First-principles data

Q: What does Boltzmann equation in PBEsol give for chalcopyrite magnesium silicon arsenide (space group I-42d, #122) (temperature: 300)?
A: The directionally averaged lattice thermal conductivity κ_l at 300 K from the phonon BTE with PBEsol force constants is 11.48 W/mK, the PBEsol Boltzmann-transport lattice thermal conductivity κ_l along the lowest-κ direction at 300 K is 10.90 W/mK, the ratio of highest to lowest directional lattice thermal conductivity at 300 K from the Boltzmann transport equation with PBEsol is 1.08, the PBEsol-BTE average phonon linewidth normalized by frequency at 300 K is 0.71 % and the κ_C/(κ_P + κ_C) at T = 300 K (PBEsol phonon BTE) is 1.12 %.

Task: estimate the BSE on r2SCAN result for β-ruthenium tetraphosphide.
Answer: linear dichroism at the P 1s absorption edge 0.48 Mb and redshift of the first phosphorus K-edge peak from the conduction band onset by the Bethe-Salpeter equation -0.6 eV

Task: estimate the hybrid DFT (HSE06) result for Tm2CdS4 (space group Fd-3m) (remark: 4f levels left out).
Answer: calculated smallest valence-to-conduction band separation at the same k-point 2.13 eV
Measurements on Tm2CdS4 (Fd-3m) find an optical gap of 2.4 eV (spinel, approximate, optical absorption).

Task: estimate the DFT-PBEsol result for Cs2MnTe2 (space group Ibam, #72) (temperature: 300).
Answer: PBEsol-BTE ratio of four-phonon to total scattering for heat-transporting modes at T = 300 K 14.1 % and Λ_50 (PBEsol phonon BTE, 300 K) 12.6 nm

Task: estimate the DFT (r2SCAN) result for SbScZr2 (space group I-4, #82).
Answer: modulus of rigidity (G) 47 GPa and elastic modulus 121 GPa

Task: estimate the r2SCAN+rVV10 result for As2O7Tl4 (space group C2/c, #15).
Answer: volume per atom 17.5 A^3/atom

Task: estimate the G0W0 from r2SCAN result for beta-SnSe (space group Cmcm).
Answer: onset energy of fast electron-initiated impact ionization (G0W0) 4.16 eV, calculated G0W0 band gap used for the impact ionization rates 0.65 eV, hole energy at the onset of rapid impact ionization from G₀W₀ 3.8 eV and G0W0 quasiparticle lifetime of electrons 15 eV above the conduction band minimum 0.48 fs
As measured, SnSe (orthorhombic (GeS-type, Pnma)) has a band gap of 0.99 eV (single crystal, 20 K, x-polarised optical absorption).

Task: estimate the DFT (r2SCAN) result for an Al2Ca4MgO14Si3(100) slab (space group P1, #1).
Answer: γ_surf 1.13 J/m²

Task: estimate the G0W0 from r2SCAN (with r2SCAN's spin-orbit coupling added) result for CdTe2Zn (space group R3m, #160).
Answer: calculated lowest direct energy gap at the G0W0 level including spin–orbit interaction 1.64 eV and calculated energy difference between the lowest direct and fundamental quasiparticle gaps (G₀W₀ including spin–orbit coupling) 0.00 eV

Task: estimate the DFT (r2SCAN) result for the (0001) surface of Na5Au10Ga16 (space group P63/m) (remark: perhaps lowered by a distortion).
Answer: γ_surf 0.77 J/m²

Task: estimate the DFT (r2SCAN) result for a Ba4In6O13(100) slab (space group Iba2, #45).
Answer: ionization potential (IP) 5.51 eV

Task: estimate the perturbation theory (r2SCAN) result for Y2ScN3 (space group P-3m1).
Answer: ε_∞ (AMSET input) 10.0

Task: estimate the r2SCAN, from the Fermi surface result for C2NbZr (space group R-3m, #166).
Answer: average Drude plasma frequency 5.70 eV

Task: estimate the DFT (r2SCAN) result for CoThY2 (space group Pnma, #62) (remark: the magnetic order is undecided).
Answer: net magnetic moment μ 0.20 μ_B/atom

Task: estimate the phonons alone in r2SCAN, at 300 K result for NiPr2 (space group C2/m, #12) (spin-orbit: if heavy).
Answer: phonon contribution to the electrical resistivity at 300 K 153.99 μΩ-cm and r2SCAN electron mean free path at 300 K, including any spin-orbit correction 1.6 nm

Task: estimate the DFT (r2SCAN) result for CaMoN2 (space group P63/mmc).
Answer: density 6.07 g/cm^3 and cohesive energy per atom 5.41 eV atom⁻¹

Q: What does DFT (r2SCAN) give for a Mo3Te4(2-1-13) slab (space group R-3, #148)?
A: The work function φ is 5.20 eV.

Task: estimate the Boltzmann equation in the hybrid HSE06 result for tetragonal zircon BiVO4 (space group I41/amd) (temperature: 300).
Answer: average phonon linewidth as a percentage of frequency at 300 K from a BTE calculation at the HSE06 level 11.36 %

Q: What does DFT (r2SCAN) give for InO6Sr2Ta (space group I4/m, #87)?
A: The density is 7.01 g/cm^3, the energy above the convex hull of competing phases is 7 meV atom⁻¹ and the cohesive energy per atom is 6.07 eV atom⁻¹.

Task: estimate the DFT (r2SCAN) result for Be4CdTe5 (space group I-4, #82) (carriers: holes, per-atom: 0.1).
Answer: SC transition temperature (r2SCAN, hole-doped, 0.1 h⁺/atom) 1.5 K, r2SCAN-based critical temperature for superconductivity in anisotropic theory under p-type doping of 0.1 holes per atom 1.5 K, r2SCAN electron-phonon coupling constant λ at a doping of 0.1 holes per atom 0.48 and r2SCAN ω_ln for hole doping of 0.1 per atom 17.3 meV

Q: What does DFT (r2SCAN) give for H6Nb2Zr (space group Immm, #71)?
A: The net magnetic moment μ is 0.00 μ_B/atom.

Task: estimate the r2SCAN+rVV10 result for CuAl2-type NiTa2 (space group I4/mcm, #140).
Answer: density 15.19 g/cm^3, energy above the convex hull of competing phases -58 meV atom⁻¹, cohesive energy per atom 7.45 eV atom⁻¹ and DOS(E_F) 0.84 per eV per atom

Q: What does r2SCAN+U give for Ca2MoO4 (space group Pbca, #61)?
A: The modulus of rigidity (G) is 58 GPa and the elastic modulus is 154 GPa.

Task: estimate the r2SCAN's bands fitted to HSE06's (with spin-orbit coupling) result for La2O5Sr2 (space group C2/c, #15) (temperature: 600, bands: hse06, carriers: electrons, doping: 19).
Answer: SOC-included HSE06 gap of the input bands 4.51 eV

Q: What does r2SCAN+U give for LiNiTiO4 (space group Imma)?
A: The modulus of rigidity (G) is 68 GPa and the elastic modulus is 174 GPa.

Q: What does r2SCAN+rVV10 give for AlCu2GaSe4 (space group I-4, #82)?
A: The modulus of rigidity (G) is 32 GPa and the elastic modulus is 83 GPa.

Q: What does r2SCAN+U give for Fe38O39 (space group P-1)?
A: The E_f is -1.44 eV atom⁻¹.

Task: estimate the hybrid DFT (HSE06) result for 6H hexagonal perovskite Ba3O9SrTa2.
Answer: E_f -3.09 eV atom⁻¹

Task: estimate the DFT (r2SCAN) result for LiInW2O8 (lithium indium tungstate) (space group C2/c, #15).
Answer: bulk modulus B_0 101 GPa

Task: estimate the r2SCAN, intrinsic part, bands filled at 300 K result for La5Pb3As (space group P63/mcm).
Answer: SHC for spin along the spin-current direction (r2SCAN) 119 ħ/e S/cm and r2SCAN SHC -161 ħ/e S/cm

Task: estimate the hybrid DFT (HSE06) result for Ho2SeS2 (space group Immm) (remark: 4f levels left out).
Answer: calculated smallest valence-to-conduction band separation at the same k-point 3.09 eV

Task: estimate the rev-vdW-DF2 result for PoSiZr (space group P4/nmm, #129).
Answer: density 7.60 g/cm^3, energy above the convex hull of competing phases 1 meV atom⁻¹ and DOS(E_F) 0.28 per eV per atom